Calculated properties

r2SCAN+rVV10 run on Ge3AsTe6 [P21/m] finished: E_surf for the lowest-energy termination of the most easily formed face = 0.24 J m-2, work function of the most stable termination of the lowest-energy surface = 4.74 eV
r2SCAN meta-GGA run on K4SnO4 [P-1] finished: ρ = 3.13 g cm⁻³, formation energy with respect to competing phases = -99 meV atom⁻¹, crystal binding energy relative to isolated atoms = 3.68 eV atom⁻¹ [measured: density = 3.12 g/cm³]
HSE06+D3 run on zirconium diselenide [P-3m1] finished: calculated minimum direct band gap = 1.56 eV, calculated Eg (with SOC) = 0.42 eV, ρ = 5.81 g cm⁻³, formation energy with respect to competing phases = -86 meV atom⁻¹ [measured: smallest direct gap = 1.61 eV, band gap = 1.12 eV (single crystal, optical absorption), density = 5.48 g/cm³ (hexagonal)]
an optimally tuned hybrid (PBE-based, with a spin-orbit correction) run on Zn2TaN3 [Cmc21] finished: offset of the lowest direct gap above the band gap, calculated with the optimally tuned hybrid = 0.08 eV
r2SCAN+rVV10 run on Pb2Te3 [C2/c], (11-1) surface finished: ionisation energy = 4.5 eV
r2SCAN+rVV10 run on Na3In2Sb3 [Cmcm] finished: mean surface energy of the equilibrium morphology = 0.35 J m-2, dominant facet family's share of the equilibrium crystal shape (ECS) area = 31 %, equilibrium crystal shape (ECS) flatness = 1.979, elongation of the Wulff shape = 1.18, sphericity Ψ of the equilibrium particle shape = 0.85, E_form (5 nm NP) = -0.292 eV atom⁻¹
r2SCAN, against HSE06's band edges run on alpha-yttrium disilicate, Ba on the Y site finished: acceptor ionization energy ΔEA from the valence band edge = 1.45 eV, trap depth of the deepest defect level, relative to the nearest band edge = 1.45 eV
r2SCAN+rVV10 run on PbSn3 [P-4m2] finished: ΔHf = 0.1 eV atom⁻¹
r2SCAN meta-GGA run on Sc4NiGe8 (110) [Pmm2], treated as non-magnetic finished: surface formation energy = 1.2 J m-2
r2SCAN meta-GGA run on BaPdIn [Pbcm] finished: bulk elastic modulus = 43 GPa
r2SCAN+rVV10 run on cesium trifluoromethoxide [P21/c] finished: magnetic moment = 0.0 μ_B/atom
r2SCAN meta-GGA run on LaRhIn [P-62m], (11-21) surface finished: surface formation energy = 1.0 J m-2
PBEsol, at the ground state's structure run on gadolinium hafnate [Fd-3m] finished: predicted Ce³⁺ 5d level position below the host CBM = -0.36 eV
G0W0 with the Bethe-Salpeter equation (from r2SCAN) run on Nd2NCl2F [Ibam] (remark: 4f levels left out) finished: G0W0-BSE energy of the first direct exciton = 3.95 eV, calculated exciton binding energy included in the optical gap = 0.47 eV
r2SCAN meta-GGA run on Ti3Nb2C5 [C2/m] finished: magnetic moment = 0.0 μ_B/atom
DFT (PBEsol) run on Li2PdAl (110) [F-43m] finished: surface formation energy = 1.1 J m-2
r2SCAN meta-GGA run on InIr2O6 [P21/m], interstitial Mn (remark: may include the filling of a band) finished: binding energy Eb of one inserted Mn atom = 1.86 eV
r2SCAN meta-GGA run on Hf3Zr2N4 [C2/m], neutral N-site vacancy finished: vacancy-induced Δμ_tot = 0.00 μ_B
r2SCAN+rVV10 run on Ti3Hg3O (110) [Fd-3m] (remark: perhaps lowered by a distortion) finished: surface formation energy = 0.9 J m-2
HSE06 hybrid DFT run on chalcopyrite CuInSe2 [I-42d] finished: calculated minimum direct band gap = 0.77 eV, calculated Eg (with SOC) = 0.69 eV [measured: band gap = 1.04 eV (chalcopyrite, 300 K), band gap = 1.04 eV (chalcopyrite, single crystal, 300 K, spectroscopic ellipsometry)]
HSE06+D3 run on Cu2SiS3 [Cmc21] finished: magnetic moment = 0.0 μ_B/atom
r2SCAN meta-GGA run on RhCuAl2 [Fm-3m] finished: ΔHf = -0.7 eV atom⁻¹
an optimally tuned hybrid (PBE-based, with a spin-orbit correction) run on Sr2Hf7O16 [R-3] finished: offset of the lowest direct gap above the band gap, calculated with the optimally tuned hybrid = 0.18 eV
r2SCAN+U run on CdV2O4 [I41/a] finished: average volume per atom = 12 Å^3/atom [measured: CdV2O4 (Fd-3m): volume = 11.74 Å³/atom (diffraction)]
r2SCAN meta-GGA run on Sr2La2O5 [Cmce] finished: high-frequency dielectric constant = 4.23, frequency of the lowest-lying optic mode at the zone centre = 61 cm⁻¹, highest zone-centre phonon wavenumber with the longitudinal-optical (LO) correction = 553 cm⁻¹
r2SCAN+U run on GdMo5O8 [P21/c], (011) surface, on: anion finished: adsorption energy of atomic hydrogen on a surface anion = -0.57 eV
r2SCAN+rVV10 run on Y6SbSe4 [Cmcm] finished: ΔHf = -1.8 eV atom⁻¹
HSE06 hybrid DFT run on Zn3BeSe4 [I-42m] finished: calculated minimum direct band gap = 2.98 eV, calculated Eg (with SOC) = 2.84 eV
r2SCAN meta-GGA run on CuZn2InS4 [Pmn21] finished: magnetic moment = 0.0 μ_B/atom
r2SCAN meta-GGA run on Ti3NbP3 [Pm-3m] finished: ΔHf = -0.7 eV atom⁻¹
r2SCAN+rVV10 run on ScInTe2 [R-3m] finished: ΔHf = -1.0 eV atom⁻¹
r2SCAN meta-GGA run on Y2In [Pnma], (111) surface finished: work function φ = 3.0 eV